Calculated properties

HSEsol run on rhombohedral LaNiO3 finished: magnetic moment per atom = 0.20 Bohr magnetons per atom
DFT (PBEsol) run on FeAu2Cu (space group P4/mmm) finished: magnetic moment per atom = 0.73 Bohr magnetons per atom
BEEF-vdW run on tetragonal HfZrVNi (space group P4mm) finished: magnetic moment per atom = 0.18 Bohr magnetons per atom
PBEsol+U run on rhombohedral AsCrF6 (space group R-3) finished: magnetic moment per atom = 0.38 Bohr magnetons per atom
DFT-LDA run on tetragonal Ca2MnO2Cl2 (space group I4/mmm) finished: magnetic moment per atom = 0.60 Bohr magnetons per atom
DFT (PBEsol) run on cubic Ba2FeTaO6 (space group Fm-3m), lattice parameters set to Ba2AlTaO6 values finished: magnetic moment per atom = 0.48 Bohr magnetons per atom
DFT (r2SCAN) run on cubic Mn2CoSn (space group F-43m), uniaxially strained by +2.4% along [111] finished: magnetic moment per atom = 2.25 Bohr magnetons per atom; vs expt.: unstrained Mn2CoSn (F-43m): saturation moment per atom = 0.745 μB (polycrystal, 5 K, SQUID)
HISS run on monoclinic CuCl3 (space group C2/m), uniaxially strained by -3.6% along [001] finished: magnetic moment per atom = 0.00 Bohr magnetons per atom
OFR2 run on FeCo4Mn (space group P6/mmm), +1.2% uniaxial strain along [0001] (remark: doubtful) finished: magnetic moment per atom = 0.70 Bohr magnetons per atom
MS-B86bl run on tetragonal IrAsO4 (space group I4_1md) finished: magnetic moment per atom = 0.04 Bohr magnetons per atom
DFT (PBEsol) run on tetragonal FePd2Cu (space group P4/mmm) finished: magnetic moment per atom = 0.87 Bohr magnetons per atom
LAK run on trigonal PbRuTeO6 (space group P312), biaxial ε_∥ = +1%, (0001) plane finished: magnetic moment per atom = 0.22 Bohr magnetons per atom